* CoAl3 in P63/mmc, (0001) surface, 11.2 Å film: r2SCAN+rVV10 calculated band gap 0.00 eV
* Cu3AgSi2Se6 in #1: GGA-PBEsol calculated band gap 0.00 eV
* NiAlNO(100) surface in #129, film thickness 3.5 Å: HSE calculated band gap 1.19 eV
* Pd2Au5Ag2, (001) slab, ca. 8 Å thick, in the ordered crystal's own setting, outermost Au sites occupied by Hg: HSE calculated band gap 0.00 eV
* MnAlTe4 in #10: HSE calculated band gap 0.00 eV
* MgScCu2Ga2(11-20) surface in #164, film thickness 10.6 Å: HSE calculated band gap 0.00 eV
* SrRh2Ga2(010) surface in #70, film thickness 10.5 Å: GAM calculated band gap 0.00 eV
* Ga2AlNP2(100) surface in #119, film thickness 7.3 Å: SOGGA calculated band gap 0.60 eV
* rhombohedral perovskite BiAlO3: r²SCAN calculated band gap 3.38 eV
* SnS(001) surface in #129, film thickness 11.5 Å: HSE calculated band gap 1.43 eV; vs observed: bulk SnS (orthorhombic, Pnma): band gap = 1.07 eV (ceramic)
* Mg2Pd2In3 in C2/m, (100) surface, 13.7 Å film: r²SCAN calculated band gap 0.00 eV
* Au3ZnSn3 in R-3: HSE calculated band gap 0.00 eV
* LuCoH3 in Cmcm, (100) surface, 5.3 Å film: HSEsol calculated band gap 0.00 eV
* RbKCu2H4 in #216: r²SCAN (remark: doubtful: the cell's symmetry or starting geometry may have kept it from a lower structure) calculated band gap 2.53 eV
* ZrTe2 in #166, nanosheet, 1 monolayer: HSEsol+SOC calculated band gap 0.00 eV
* BaIrRhP2 in I-4m2, (100) surface, 5.9 Å film: HISS calculated band gap 0.00 eV